The neutral indium vacancy (V_In) in monoclinic ordered Mg2.5Zn0.5In in C2/m, #12 (32-atom cell, μ_i = μ_i(pure element)) was studied in HSE06 hybrid DFT (remark: doubtful: it includes the strain energy of another functional's geometry), where its ΔE_f equals 0.7 eV.
Within HSE06 hybrid DFT, a (10-10)-oriented surface of trigonal IrCo4Pt in P-3m1, #164 (4.5 Å thick layer) (remark: doubtful: it includes the strain energy of another functional's geometry) is found to have a surface energy γ of 1.9 J/m².
Within r2SCAN meta-GGA, a (110)-oriented surface of cubic ZrAg2In in Fm-3m, #225 (4.7 Å thick layer) is found to have an electronic DOS in a window of about ±0.2 eV centered on the Fermi energy of 0.777 states/eV per atom.
KP in P212121 was studied in PET-OMAD-S (machine-learned potential), where its formation energy from the elements equals -0.4 eV per atom.
monoclinic Hf3S3Se2Te in Cm, #8 was studied in HSE06 hybrid DFT, where its calculated energy band gap equals 0.6 eV.
Within DFT-LDA, a nanosheet of Ti2CF2 is found to have an electronic DOS in a window of about ±0.4 eV centered on the Fermi energy of 0.338 states/eV per atom.
Within HSE06 hybrid DFT, the (100) surface of In2Se in C2/m (9.1 Å film) (remark: doubtful) is found to have a calculated energy band gap of 0.2 eV.
Ga substituting for Ni (next to 3 Co, 3 Cu and 6 Ni) in CoNiCu2 in P3m1 (12.5% Ga) was studied in r2SCAN meta-GGA, where its cell parameter a equals 2.494 Å, its c lattice constant equals 16.47 Å, its average nearest-neighbor distance at the 12-coordinate dopant site equals 2.515 Å and its volume change per atom equals 0.808 %.
Within DFT (PBEsol), the neutral titanium vacancy (V_Ti) (next to 4 Co, 4 Ru, 1 Ta and 5 Ti) in tetragonal Ti3Ta2Ru4Co in P4mm, #99 (40 atoms per supercell) is found to have an electronic DOS in a window of about ±0.4 eV centered on the Fermi energy of 0.728 states/eV per atom.
Within DFT (PBEsol), trigonal SrAl2H2 in P-3m1, #164 is found to have a mean atomic volume of 16 A^3/atom. As measured, it has a volume of 16.75 Å³/atom (diffraction).
Within HSE03, a (001)-oriented surface of tetragonal Rh2ZnIn5 in P4_2/m, #84 (10.7 Å thick layer) is found to have a workfunction of 4.3 eV.
orthorhombic TiBr2I in Cmcm, #63 was studied in N12 (remark: doubtful: the cell's symmetry or starting geometry may have kept it from a lower structure), where its total magnetic moment per atom equals 0.0 μB/atom.
Sn substituting for Nb in ZrNbMoIr in F-43m (25% Sn) was studied in r2SCAN meta-GGA, where its electronic DOS in a window of about ±0.4 eV centered on the Fermi energy equals 0.390 states/eV per atom.
orthorhombic LiY in Cmmm, #65 was studied in r2SCAN meta-GGA, where its mean atomic volume equals 26 A^3/atom.
A nanosheet of rhombohedral NiTe in R3m, #160 (layer count 2) was studied in HSE06+D3(BJ), where its workfunction equals 4.9 eV.
A (100)-oriented surface of orthorhombic Rh2InP in Pmmn, #59 (7.1 Å thick layer) was studied in r2SCAN meta-GGA, where its calculated energy band gap equals 0.0 eV.
Within EAM (force field), the (100) surface of Au13Cu2 in P-1 (9.9 Å film) is found to have a surface energy γ of 1.5 J/m².
Ag2HgGeSe2Te2 in Fmm2 was studied in r2SCAN meta-GGA, where its calculated energy band gap equals 0.0 eV.
A (010)-oriented surface of orthorhombic Tl2PdClBr3 in Amm2, #38 (10.1 Å thick layer) was studied in optB88-vdW, where its EA equals 4.2 eV.
ScPt7 in Fm-3m was studied in HISS, where its electronic DOS in a window of about ±0.4 eV centered on the Fermi energy equals 0.691 states/eV per atom.
Within HSE06 hybrid DFT, a (11-20)-oriented surface of rhombohedral Sr2NiCu in R3m, #160 (4.2 Å thick layer) is found to have a workfunction of 2.8 eV.
Selenium incorporated on the sulfur sublattice (Se_S) in a sheet of ZrS2 (x_Se = 5.56%) was studied in DFT (PBEsol), where its ionization potential equals 6.3 eV.
monoclinic ordered Hf0.5Zr0.5SSe in C2/m, #12 was studied in r2SCAN+D3(BJ), where its calculated min. direct gap equals 1.067 eV.
SrNa2SeS in C2/m was studied in SevenNet-0 (machine-learned potential), where its bulk modulus K equals 32 GPa.
Within DFT (PBEsol), orthorhombic ZrMo2B4 in Immm, #71 is found to have a mean atomic volume of 10 A^3/atom.
Within SG4, Mg2Ru2P in C2/m is found to have an electronic DOS in a window of about ±0.4 eV centered on the Fermi energy of 0.384 states/eV per atom.
Within r2SCAN meta-GGA, the (10-10) surface of CoMoAs2 in P63/mmc (14.8 Å film) is found to have a surface energy γ of 1.7 J/m².
hexagonal Pt12HfIn7 in P-6m2, #187 (near configuration) was studied in r2SCAN-L (remark: doubtful: it includes the strain energy of another functional's geometry), where its binding energy E_b of the defect pair (negative for attraction) equals -0.211 eV.
Within DFT (PBEsol), the (100) surface of In2W3O12 in Pbcn (13.5 Å film) is found to have a calculated min. direct gap of 3.854 eV.
Within DFT (PBEsol), a (110)-oriented surface of monoclinic Ti2Ru5Al3 in P2/m, #10 (11.1 Å thick layer) is found to have a workfunction of 3.9 eV.
A (10-10)-oriented surface of hexagonal Au5Ag in P-62m, #189 (4.3 Å thick layer) was studied in EAM (force field), where its surface energy γ equals 1.2 J/m².
Within DFT-LDA, iron incorporated on the aluminum sublattice (Fe_Al) (site 3 of 3) in monoclinic In3Al3P5Sb in Pm, #6 (substituted fraction x = 1/6) (remark: doubtful: it includes the strain energy of another functional's geometry) is found to have a substitution energy E_sub of 2.4 eV.